{"compound": "Al₅P₂As₂N", "space_group": "R3m, no. 160", "method": "GFN1-xTB (tight binding)", "cell volume per atom [A^3/atom]": 19.7}
{"compound": "ScCuAl2", "space_group": "P4/mmm", "method": "HISS", "cell volume per atom [A^3/atom]": 16.4}
{"compound": "SrAl₂Te₄", "space_group": "I422, no. 97", "system": "-2.25% equibiaxial strain in (001)", "method": "MACE-MPA-0 (machine-learned potential)", "cell volume per atom [A^3/atom]": 33.1}
{"compound": "AgPd₂Pt₅", "space_group": "Amm2, no. 38", "method": "r2SCAN", "cell volume per atom [A^3/atom]": 15.4}
{"compound": "InGaAl₂P₂Sb₂", "space_group": "P2, no. 3", "system": "-1.2% equibiaxial strain in (001)", "method": "PBEsol", "cell volume per atom [A^3/atom]": 25.3}
{"compound": "Cd₂Hg₃S₃Se₂", "space_group": "Imm2, no. 44", "system": "+1.2% equibiaxial strain in (001)", "method": "HSE12s", "cell volume per atom [A^3/atom]": 27.2}
{"compound": "ZrSi₅C₆", "space_group": "R3, no. 146", "method": "PET-OMAD-S (machine-learned potential)", "cell volume per atom [A^3/atom]": 11.2}
{"compound": "TaC", "space_group": "P6̄2m, no. 189", "method": "r2SCAN", "cell volume per atom [A^3/atom]": 12.1, "experiment": "TaC (Fm-3m): volume 11.04 Å³/atom (diffraction)"}